{"formula": "Al5P3Sb2", "sg": "Cm", "xc": "PET-MAD-S 1.6 (machine-learned potential)", "mean atomic volume [Å^3/atom]": 23.8}
{"formula": "orthorhombic Ag2CuSn", "sg": "Pmm2", "xc": "PBE+D3", "DOS near EF (about ±0.4 eV) [states/eV per atom]": 0.266}
{"formula": "AlB2-type yttrium diboride", "sg": "P6/mmm", "case": "zirconium-for-yttrium substitution, site fraction 1/8", "xc": "PET-MAD-S 1.6 (machine-learned potential)", "substitution energy [eV]": -1.16}
{"formula": "ordered TaAs0.5P0.5", "case": "film with its surfaces parallel to the (11-20) planes, thickness ≈ 10 Å", "xc": "r2SCAN+SOC", "electron work function [eV]": 4.22}
{"formula": "trigonal ordered Mg0.5Cd0.5S", "sg": "P3m1", "xc": "HSE06 hybrid DFT", "calculated minimum vertical band gap [eV]": 2.981}
{"formula": "beta-tin", "case": "(001) slab, 6.3-Å-thick slab", "xc": "r2SCAN meta-GGA", "surface energy [J/m2]": 0.36, "observed": "Sn (I41/amd): mean surface energy 0.68 J/m² (at the melting point)"}
{"formula": "wurtzite gallium nitride", "xc": "GGA-PBEsol", "mean atomic volume [Å^3/atom]": 11.4, "observed": "volume 11.52 Å³/atom (diffraction)"}
{"formula": "cubic Al3S4", "sg": "Fd-3m", "case": "neutral aluminum-site vacancy (4-fold site), supercell of 56 atoms, under aluminum-rich conditions", "xc": "r2SCAN meta-GGA", "remark": "doubtful: it includes the strain energy of another functional's geometry", "ΔEf [eV]": -3.15}
{"formula": "orthorhombic Ti4TaNbMoAl9", "sg": "Pmmm", "xc": "GGA-PBE", "remark": "doubtful: it includes the strain energy of another functional's geometry", "Ti4TaNb2Al9–Ti4TaMo2Al9 mixing energy (Pmmm endmembers as reference) [meV/atom]": -9.977}
{"formula": "wurtzite indium phosphide", "case": "(10-10) slab, 3.6-Å-thick slab", "xc": "GGA-PBE", "ionization energy [eV]": 5.48, "observed": "InP (phase not stated): ionisation energy 5.69 eV (photothreshold)"}
{"formula": "monoclinic In6Se5S", "sg": "Cm", "case": "ultrathin sheet, 2-layer slab", "xc": "vdW-DF-cx", "electron band mass [m_0]": 0.16}
{"formula": "body-centered cubic tantalum", "case": "(111) slab, 22.0-Å-thick slab", "xc": "GGA-PBE", "surface energy [J/m2]": 2.74, "observed": "Ta (bcc, Im-3m): mean surface energy 2.8 J/m²"}
{"formula": "rhombohedral yttrium orthoaluminate", "sg": "R-3c", "xc": "GW (G₀W₀@PBE)", "calculated band-gap energy [eV]": 7.16}
{"formula": "columbite-type tin dioxide", "case": "(100) slab, 4.8-Å-thick slab", "xc": "PBE+rVV10L", "ionization energy [eV]": 7.86, "observed": "SnO2 (rutile, P42/mnm): ionisation energy 8.5 eV"}
{"formula": "trigonal GaAl2P3", "sg": "P3m1", "case": "(11-20) slab, 3.9-Å-thick slab", "xc": "GGA-PBE", "ionization energy [eV]": 5.89}
{"formula": "rhombohedral yttrium oxide", "sg": "R-3c", "case": "(0001) slab, 7.6-Å-thick slab", "xc": "HSE06@PBE", "calculated minimum vertical band gap [eV]": 4.367, "observed": "bulk Y2O3 (cubic, Ia-3): band gap 5.6 eV"}
{"formula": "trigonal MgCd2O3", "sg": "P-3m1", "case": "neutral cadmium-site vacancy, 24 atoms per supercell", "xc": "B3LYP", "calculated widest gap in the density of states around EF [eV]": 1.384, "calculated HOMO-LUMO energy gap ΔEHL [eV]": 0.000, "total spin moment ms of the cell [μB]": 2, "largest local magnetic moment (spin contribution) [μB]": 0.342}
{"formula": "triclinic As4Sb4Se5STe6", "sg": "P-1", "xc": "PET-OMat-S+D3(BJ) (machine-learned potential)", "G_Hill [GPa]": 19.86, "isotropic Young's modulus in the Voigt–Reuss–Hill (VRH) scheme [GPa]": 50.33, "frequency of the highest optical mode at Γ in the computed cell [cm⁻¹]": 209.3, "As2Sb2S3Te3–As2Sb2Se3Te3 mixing energy (C2/m endmembers as reference) [meV/atom]": 2.878}
{"formula": "rhombohedral ordered GaP0.4As0.6", "sg": "R3m", "case": "(11-20) slab, 6.0-Å-thick slab", "xc": "GGA-PBE", "surface energy [J/m2]": 0.65}
{"formula": "Hf2ZrIn3C6", "sg": "P2/m", "xc": "PET-OMAD-S (machine-learned potential)", "bulk modulus [GPa]": 178}
{"formula": "Al3PAsSb", "sg": "Cm", "xc": "HSE06@PBE", "calculated band-gap energy [eV]": 1.48}
{"formula": "rhombohedral Ta2BP", "sg": "R-3m", "case": "neutral interstitial oxygen atom, 28-atom simulation cell, with respect to the elemental phases", "xc": "GGA-PBEsol", "ΔEf [eV]": -0.74}
{"formula": "rhombohedral MgCdAl3InS8", "sg": "R3m", "xc": "r2SCAN meta-GGA", "electron band mass [m_0]": 0.39}
{"formula": "trigonal GeBrI", "sg": "P3m1", "case": "neutral iodine-site vacancy, 27-atom simulation cell, with respect to the elemental phases", "xc": "r2SCAN meta-GGA", "remark": "doubtful: it includes the strain energy of another functional's geometry", "ΔEf [eV]": 2.43}
{"formula": "L11 PtPd", "case": "(11-20) slab, 6.9-Å-thick slab", "xc": "GGA-PBE", "remark": "doubtful: it includes the strain energy of another functional's geometry", "surface energy [J/m2]": 1.74}
{"formula": "monoclinic ZrSnS2Se2", "sg": "Pm", "case": "ultrathin sheet, 3-layer slab", "xc": "DFT-LDA", "DOS near EF (about ±0.2 eV) [states/eV per atom]": 0.203}
{"formula": "rhombohedral CdSnSb2", "sg": "R3m", "case": "(11-20) slab, 7.1-Å-thick slab", "xc": "DFT-LDA", "DOS near EF (about ±0.2 eV) [states/eV per atom]": 0.562}
{"formula": "WSSe", "sg": "R3m", "case": "sheet, 2 layers", "xc": "PBE0@PBE", "calculated band-gap energy [eV]": 2.23, "observed": "WSSe (R3m): optical gap 1.77 eV (film, 1 layer, 295 K, micro-photoluminescence peak)"}
{"formula": "cubic ordered Hf0.75Ti0.25N", "sg": "Pm-3m", "case": "neutral titanium-site vacancy, 32 atoms per supercell", "xc": "GGA-PBE", "average outward movement of the atoms coordinating the defect site [Å]": 0.099, "displacement d_max of the most displaced host atom [Å]": 0.099}
{"formula": "tetragonal Ru2CoCuAl8", "sg": "P4/mmm", "xc": "r2SCAN meta-GGA", "bulk modulus [GPa]": 128}
{"formula": "tetragonal CuPt", "sg": "P4/mmm", "xc": "MEAM (force field)", "remark": "doubtful: the cell and its end members may not have kept one structure", "alloy formation energy referenced to the Fm-3m phases of platinum and copper [meV/atom]": -173.0}
{"formula": "tetragonal Li4BaN2", "sg": "I4_1/amd", "case": "(110) slab, 4.1-Å-thick slab", "xc": "GGA-PBE", "remark": "doubtful: it includes the strain energy of another functional's geometry", "surface energy [J/m2]": 1.23}